Simulation summary

When barium tetragermanate-type BaSi₄O₉ (P321) is calculated with r²SCAN, the bulk modulus is 121 GPa.
We ran r2SCAN+rVV10 on Ni6InTe2 (I4mm) and found that its bulk modulus is 126 GPa.
When Ba5Sb2O2 (P4/mmm) is calculated with r²SCAN, the bulk modulus is 40 GPa.
When PbZr15O32 (P1) is calculated with r²SCAN, the bulk modulus is 180 GPa.
We ran r²SCAN on orthorhombic CaTi₄N₆ (Cmcm) and found that its bulk modulus is 215 GPa.
We ran r²SCAN on h-dysprosium manganite and found that its bulk modulus is 171 GPa. Experiment gives DyMnO3 (orthorhombic perovskite, Pnma) a bulk modulus of 170 GPa (300 K, synchrotron powder XRD in diamond anvil cell).
We ran r²SCAN on orthorhombic Nd₂InTe (Cmcm) and found that its bulk modulus is 59 GPa.
When orthorhombic CuMnHfS₄ (Imma) is calculated with r²SCAN, the bulk modulus is 81 GPa.
We ran r2SCAN+rVV10 on orthorhombic barium orthosilicate and found that its bulk modulus is 85 GPa.
We ran r2SCAN+U on triclinic Na₄MnO₄ (P1̄) and found that its bulk modulus is 59 GPa.
When orthorhombic Ti₂NbCo₃ (Imma) is calculated with r²SCAN, the bulk modulus is 172 GPa.
We ran r²SCAN on orthorhombic ordered Mg₀.₂₅Zn₀.₇₅O (Pmn2₁) and found that its bulk modulus is 143 GPa.